With vdW-DF3-opt1, we obtain for vanadium-site antimony in tetragonal lanthanum vanadate (1 in 6) a substitutional energy of 5.33 eV. Calculations on the (001) facet of AuSn2 (C2/c) (8.6 Å film) with r²SCAN yield an avg. NN distance r_NN of 2.804 Å, a slab thickness between the outermost nuclei of 6.978 Å and a shortest interatomic distance of 2.727 Å. With LDA, we obtain for P substituting for N in Sc4SnBiN2 (P-6m2) (1 in 8) (remark: doubtful: it includes the strain energy of another functional's geometry) a substitutional energy of 2.22 eV. Calculations on the (100) facet of MgIn2Ga2 (P4/mbm) (10.8 Å film) with HSE06 (remark: doubtful: it includes the strain energy of another functional's geometry) yield a specific surface energy of 0.57 J/m². With r²SCAN, we obtain for TiWSi4 (C2/m) a theoretical band-gap energy of 0.00 eV. Calculations on the (100) surface of Ti3Ru4Al (I4/mmm) (10.7 Å film) with r²SCAN yield an avg. NN distance r_NN of 2.562 Å, a slab thickness between the outermost nuclei of 8.604 Å and a shortest interatomic distance of 2.514 Å. Calculations on the (001) facet of MgPb2S3 (Immm) (12.2 Å film) with HSE06 yield a theoretical band-gap energy of 1.85 eV. Calculations on calcium monophosphide (CaP) (P-62m) with BEEF-vdW yield a threshold energy for strong absorption (10 per micrometer) of 1.948 eV, a reflectance at 589 nm of 32.89 %, a n(589 nm) of 3.421, an extinction coefficient k at 589 nm of 0.920, a n(193 nm) of 1.661 and an extinction coefficient k at 193 nm of 1.680. Calculations on a neutral tin-site vacancy (site 1 of 2) in Mg3Sn2ZnO6 (Pm) (24-atom cell) with PBE0-1/3 yield a theoretical energy gap between occupied and unoccupied states of 2.626 eV. With r²SCAN, we obtain for the (110) facet of FeZn (P4/mmm) (10.7 Å film) a vacuum work function of 4.36 eV. With HISS, we obtain for Ca4Cu3Al (Pmm2) a DOS near E_F (about ±0.4 eV) of 0.515 states/eV per atom. Calculations on silicon-site copper in 3C-silicon carbide (F-43m) (1 in 27) with r²SCAN+D3(BJ) (remark: doubtful) yield a substitutional energy of 5.38 eV. With WC, we obtain for niobium-site vanadium in NbSi (P213) (1 in 16) a DOS near E_F (about ±0.4 eV) of 0.526 states/eV per atom. Calculations on the (110) facet of Ti3MoSi4 (Cmc21) (11.7 Å film) with PBEsol yield a DOS near E_F (about ±0.2 eV) of 0.677 states/eV per atom. With r²SCAN+D3(BJ), we obtain for Br substituting for S (site 3 of 6) in Sn2S3Te (P3m1) (1 in 18) a substitutional energy of 0.06 eV. With HSE12s, we obtain for the (10-11) facet of Ni2H (P-3m1) (9.6 Å film) a theoretical band-gap energy of 0.00 eV. With LDA, we obtain for Cu substituting for Zn in MgZnO2 (P4/nmm) (1 in 8) (remark: doubtful: the run may have ended in a false, metastable or unconverged electronic or spin state) a net μ_spin per cell of 0.000 Bohr magnetons and a maximum site-projected spin moment of 0.000 Bohr magnetons. With PBEsol+DMFT, we obtain for antimony-site manganese in Y6Sb2As3Te (P-1) (1 in 6) a largest long-lived d-shell local moment in the paramagnetic state of 3.732 Bohr magnetons and a largest instantaneous d-shell moment m_inst of 3.814 Bohr magnetons. With N12-SX, we obtain for the (010) surface of Sr2HfTe4 (Pbam) (13.1 Å film) a conduction band minimum below the vacuum level of 3.22 eV. Calculations on bismuth-site molybdenum (6-fold site) in β-bismuth niobate (1 in 4) with HSE06 yield a theoretical largest E_g near the Fermi energy of 2.258 eV, a theoretical energy gap between occupied and unoccupied states of 2.258 eV, a net μ_spin per cell of 3 Bohr magnetons and a maximum site-projected spin moment of 1.928 Bohr magnetons. When undoped BiNbO4 (P-1) is measured, the band gap is 3.36 eV (powder, diffuse reflectance). With PBEsol, we obtain for a neutral americium-site vacancy in americium dioxide (AmO2) (Fm-3m) (24-atom cell) a net μ_spin per cell of 31 Bohr magnetons and a maximum site-projected spin moment of 4.380 Bohr magnetons. With PBEsol, we obtain for bromine-site selenium (next to 2 Tl) in Cs2Tl3Br5 (C2/m) (1 in 15) a net μ_spin per cell of 1 Bohr magnetons and a maximum site-projected spin moment of 0.344 Bohr magnetons. With PBEsol, we obtain for the (001) surface of Hf2Nb2C3 (C2/m) (10.7 Å film) a vacuum work function of 3.61 eV. With PBEsol, we obtain for hafnium silicon telluride (HfSiTe) (P4/nmm) a DOS near E_F (about ±0.4 eV) of 0.206 states/eV per atom. With PET-OMAD-S (machine-learned potential), we obtain for the (11-20) facet of YHf2N3 (P-3m1) (4.9 Å film) a specific surface energy of 2.81 J/m². With r²SCAN, we obtain for a neutral gold-site vacancy (next to 6 Ag and 6 Au) in Au5Ag6Ga (C2/m) (36-atom cell, from the pure elements) an E_f of 0.79 eV. With mTASK, we obtain for a nanosheet of InSbSe (Cm) (2 layers) (remark: doubtful: the run may have ended in a false, metastable or unconverged electronic or spin state) a conduction band minimum below the vacuum level of 2.89 eV. Calculations on Cu8P (I4/mmm) with PBEsol yield a lowest Γ-point phonon frequency excluding acoustic modes (imaginary reported as negative) of 120.0 1/cm. Calculations on arsenic-site selenium in InB2P2As (P3m1) (1 in 4) with optB88-vdW yield a DOS near E_F (about ±0.4 eV) of 0.201 states/eV per atom. With GW (G₀W₀@PBEsol), we obtain for the (110) surface of In2SnSe (I-42d) (9.0 Å film) a theoretical min. direct gap of 1.217 eV. With LDA, we obtain for Hf3AlC2 MAX phase a DOS near E_F (about ±0.4 eV) of 0.261 states/eV per atom. With TM, we obtain for a neutral nitrogen-site vacancy (next to 1 Ga and 5 Sc) in ordered Sc0.75Ga0.25N (Cmmm) (32-atom cell, from the pure elements) (remark: doubtful: it includes the strain energy of another functional's geometry) an E_f of 3.47 eV.